First-principles data

Within DFT (r2SCAN), a molybdenum-for-titanium substitution (Mo_{Ti}) in orthorhombic perovskite TiBaO₃ (1 out of 8) (remark: doubtful) is found to have a largest spin moment on one atom of 1.036 μB.

Within PET-OMAD-S (machine-learned potential), monoclinic PtTi₅ (P2/m) is found to have a bulk modulus of 121 GPa.

trigonal IrSc₆Te₂ (P31m) was studied in DFT (r2SCAN), where its lattice constant a equals 7.747 Å and its lattice constant c equals 3.831 Å.

The (100) facet of tetragonal SnCs₂Cl₃Br (I4mm) (film 8.2 angstroms in thickness) was studied in PBEsol+D3, where its electron affinity equals 2.41 eV.

The (100) facet of orthorhombic MoZrGe (Pnma) (film 14.0 angstroms in thickness) was studied in DFT (PBEsol), where its surface energy equals 2.88 J/m².

The (010) facet of orthorhombic PdMn₂Sc₃Ge₃ (Amm2) (film 22.5 angstroms in thickness) was studied in hybrid DFT (HSE06) (remark: not the ground state; doubtful: it includes the strain energy of another functional's geometry), where its surface energy equals 1.68 J/m².

Within PBEsol+SOC, cubic InCu₄Gd (F4̄3m) is found to have a largest spin moment on one atom of 6.744 μB and a largest orbital moment on one atom, in size of 0.049 μB. In experiments on InCu4Gd (F-43m), the ordered moment is 6.9 μB (for Gd, 2 K, hot-neutron powder diffraction).

The (112̄0) facet of rhombohedral CoLa₂Si (R3m) (film 4.0 angstroms in thickness) was studied in DFT (LDA) (remark: doubtful: it includes the strain energy of another functional's geometry), where its surface energy equals 1.08 J/m².

Within optB88-vdW, the (001) facet of monoclinic CuRbTe₃ (C2/c) (film 7.7 angstroms in thickness) (remark: doubtful: it includes the strain energy of another functional's geometry) is found to have a surface energy of 0.30 J/m².

Within r2SCAN+rVV10, Zn substituting for In in U2Co2In (P4/mbm) (25% Zn) is found to have a density of states within about 0.4 eV of the Fermi level of 1.642 states/eV per atom.

Within DFT (PBEsol), a sodium-for-lutetium substitution (Na_{Lu}) in M'-TaLuO₄ (1 out of 4) is found to have a substitution energy of 9.21 eV.

Within DFT (r2SCAN), a neutral aluminum monovacancy (V_{Al}) (site 2 of 2) in trigonal Al₂GaN₃ (P31m) (cell size N_atoms = 36) (remark: doubtful: two programs disagree under PBEsol) is found to have a net spin moment of the cell of 3 μB.

Within EAM (force field), the (100) surface of TaCo2Al5 (I4/mmm) (5.8 Å film) is found to have a surface energy of 1.22 J/m².

Within PBEsol+D3, a bismuth-for-tellurium substitution (Bi_{Te}) in monoclinic SnAg₂STe₂ (Cm) (1 out of 12) (remark: doubtful: it includes the strain energy of another functional's geometry) is found to have a substitution energy of 0.83 eV.

A neutral tin monovacancy (V_{Sn}) (4-fold site) in tetragonal Sn₃AuPd₄Ba₂ (P4̄m2) (relative to the pure elements, supercell of 40 atoms) was studied in DFT (LDA) (remark: doubtful: it includes the strain energy of another functional's geometry), where its formation energy equals 2.04 eV.

Within DFT (PBEsol), the (10-11) surface of Ti2PdCu2Zn2 (R-3m) (7.2 Å film) is found to have a surface energy of 2.16 J/m².

A neutral Al vacancy in Ga2AlNAs2 (Cm) (36-atom cell, from the pure elements) was studied in DFT (PBEsol), where its formation energy equals 3.66 eV.

Within hybrid DFT (HSE06), a neutral Sn vacancy (site 1 of 2) in a sheet of MgSn3O4 (32-atom cell) (remark: doubtful) is found to have an electron affinity of 4.06 eV.

A neutral iron monovacancy (V_{Fe}) (14-fold site) in tetragonal ZnFe₈ (I4/mmm) (cell size N_atoms = 27) was studied in DFT (r2SCAN), where its density of states within about 0.4 eV of the Fermi level equals 0.665 states/eV per atom, its spin polarisation near the Fermi level equals -52.74 %, its net spin moment of the cell equals 60.34 μB and its largest spin moment on one atom equals 2.884 μB.

A neutral oxygen monovacancy (v_{O}) (site 3 of 4) in monoclinic V₂Mg₂O₇ (C2/c) (cell size N_atoms = 44) was studied in DFT (r2SCAN), where its largest shift of a host atom equals 0.307 Å.

A 2D slab of trigonal Hf₂S₃Se (P3̄m1) (2L) was studied in vdW-DF3-opt2, where its ionization potential equals 6.28 eV.

S substituting for As (6-fold site) in SrCaZnAs2 (Cmc21) (1 in 12) was studied in hybrid DFT (HSE06), where its calculated widest gap near the Fermi level equals 1.256 eV and its calculated gap between filled and empty levels equals 0.000 eV.

Within r2SCAN+D4, a neutral Sr interstitial in Sr2Al7Si (P-4m2) (40-atom cell, from the pure elements) is found to have a formation energy of 3.86 eV.

orthorhombic MnInF₃ (Ama2) was studied in DFT (PBEsol) (remark: not the ground state), where its largest spin moment on one atom equals 4.151 μB.